1. HgPb (P-6m2): GGA-PBEsol volumetric mass density 12.67 g cm⁻³, average nearest-neighbor distance 3.292 Å, cell parameter a 3.423 Å, lattice parameter c 5.267 Å, mean distance d_avg of the 12 nearest atoms from the Hg site 3.357 Å
2. HfSi (Cmmm): GGA-PBE volumetric mass density 9.708 g cm⁻³, average nearest-neighbor distance 2.721 Å, cell parameter a 3.894 Å, b lattice parameter 4.772 Å, lattice parameter c 3.802 Å, mean distance d_avg of the 12 nearest atoms from the Hf site 2.951 Å; vs lab value: HfSi (FeB type, Pnma): density = 10.27 g/cm³
3. HfMo₃O₈ (Immm): GGA-PBE volumetric mass density 6.911 g cm⁻³, average nearest-neighbor distance 2.028 Å, cell parameter a 6.351 Å, b lattice parameter 6.702 Å, lattice parameter c 6.710 Å, mean distance d_avg of the 6 nearest atoms from the Mo site 2.041 Å
4. ZrTiSn₂S₈ (P2/m): PBE+D3(BJ) volumetric mass density 4.099 g cm⁻³, average nearest-neighbor distance 2.510 Å, cell parameter a 5.658 Å, b lattice parameter 3.585 Å, lattice parameter c 12.65 Å, lattice angle β of the conventional cell 91.45 degrees
5. L12 Pt3In (Pm-3m): GGA-PBE volumetric mass density 17.53 g cm⁻³, average nearest-neighbor distance 2.862 Å, cell parameter a 4.048 Å, mean distance d_avg of the 12 nearest atoms from the In site 2.862 Å; vs lab value: density = 18.33 g/cm³ (yixunite), a = 3.988 Å (diffraction)
6. SnC (Fm3̄m): GGA-PBE volumetric mass density 7.851 g cm⁻³, average nearest-neighbor distance 2.400 Å, cell parameter a 4.800 Å, mean distance d_avg of the 6 nearest atoms from the Sn site 2.400 Å
7. AsSe (P-3m1): PBE+D3(BJ) volumetric mass density 5.820 g cm⁻³, average nearest-neighbor distance 2.639 Å, cell parameter a 3.780 Å, lattice parameter c 21.29 Å, mean distance d_avg of the 6 nearest atoms from the As site 2.758 Å; vs lab value: AsSe (monoclinic, P21/c): density = 4.811 g/cm³
8. Al₄Se₃S (P3m1): PBE+D3(BJ) volumetric mass density 3.314 g cm⁻³, average nearest-neighbor distance 2.416 Å, cell parameter a 3.682 Å, lattice parameter c 16.09 Å, mean distance d_avg of the 4 nearest atoms from the Al site 2.453 Å